Calculated properties

Al2Ga2InN5 (space group #107), (110) surface plane, 8.6 Å film | HSE06 | calculated min. direct gap: 2.257 eV
RbSbTe2 (space group #160), (11-20) surface plane, 4.4 Å film | HSE06 | calculated min. direct gap: 2.288 eV
TlCuTiTe3 (space group P21/m), (010) surface, 3.9 Å film | HSEsol | calculated min. direct gap: 1.754 eV
CdMg4Te5 (space group #160), (11-20) surface plane, 6.8 Å film | HSE06 | calculated min. direct gap: 2.996 eV
As2OS2 (space group #1) | GW (G₀W₀@PBEsol) | calculated min. direct gap: 2.142 eV
GaPRb (space group #12), (010) surface plane, 5.9 Å film | HSE06 | calculated min. direct gap: 0.988 eV
MgSnN2 (space group Pna21), (100) surface, 14.8 Å film | HISS | calculated min. direct gap: 1.888 eV; vs experiment: bulk MgSnN2 (alloy, Fm-3m): band gap 2.3 eV
F2O4Pb2Se (space group #15), (110) surface plane, 8.7 Å film | LDA | calculated min. direct gap: 2.879 eV
CaMgSb2, (100) slab, about 9 Å thick ({100} on the underlying tetragonal axes), with Zn for the outermost Mg | HISS | calculated min. direct gap: 0.754 eV
tricalcium dinitride (Ca3N2) (space group #164), (10-11) surface plane, 17.8 Å film | r²SCAN+D3(BJ) | calculated min. direct gap: 1.341 eV; vs experiment: bulk Ca3N2 (α, anti-bixbyite, Ia-3): band gap 1.55 eV
BaCaPb (space group P4/nmm), (001) surface, 8.4 Å film | HSE06 | calculated min. direct gap: 0.594 eV
In5N2P3 (space group #8), (010) surface plane, 5.8 Å film | HSE06 | calculated min. direct gap: 1.546 eV
KPZn (space group #194), (11-20) surface plane, 4.0 Å film | HISS | calculated min. direct gap: 2.133 eV
AsCaMg2Sb (space group #156), (11-20) surface plane, 13.5 Å film | HSE06 | calculated min. direct gap: 1.683 eV
Mg2Se4TeZn3 (space group #160), (11-20) surface plane, 6.2 Å film | HSEsol+SOC | calculated min. direct gap: 2.865 eV
NaHgSe (space group C2/m), (010) surface, 5.4 Å film | GW (G₀W₀@r²SCAN) | calculated min. direct gap: 4.112 eV
FFrO2Se (space group #11), (010) surface plane, 9.9 Å film | sX-LDA | calculated min. direct gap: 4.741 eV
CaSb2Zn2 (space group #164), (10-11) surface plane, 10.2 Å film | r2SCAN | calculated min. direct gap: 0.972 eV; vs experiment: bulk CaSb2Zn2 (P-3m1): band gap 0.26 eV (polycrystal, thermal gap from the Seebeck maximum)
michenerite (BiPdTe), (001) surface plane, 6.6 Å film | HSE06 | calculated min. direct gap: 0.766 eV
Al3As2GaP2 (space group #156), (11-20) surface plane, 3.9 Å film | HSE06 | calculated min. direct gap: 2.909 eV
Bi3S2SbTe4 (space group #6), freestanding sheet, 2 layers | HISS | calculated min. direct gap: 0.839 eV
AgAlSe2 (space group R-3m), (10-10) surface, 6.4 Å film | HSE06 | calculated min. direct gap: 0.748 eV; vs experiment: bulk AgAlSe2 (chalcopyrite, I-42d): band gap 2.55 eV
FeLiNbSn (space group #216) | HSE06 | calculated min. direct gap: 1.772 eV
YScIn2N4 (space group P21/m), (010) surface, 8.3 Å film | SOGGA (remark: doubtful: the gap is so narrow that the bands may be crossed or inverted) | calculated min. direct gap: 0.104 eV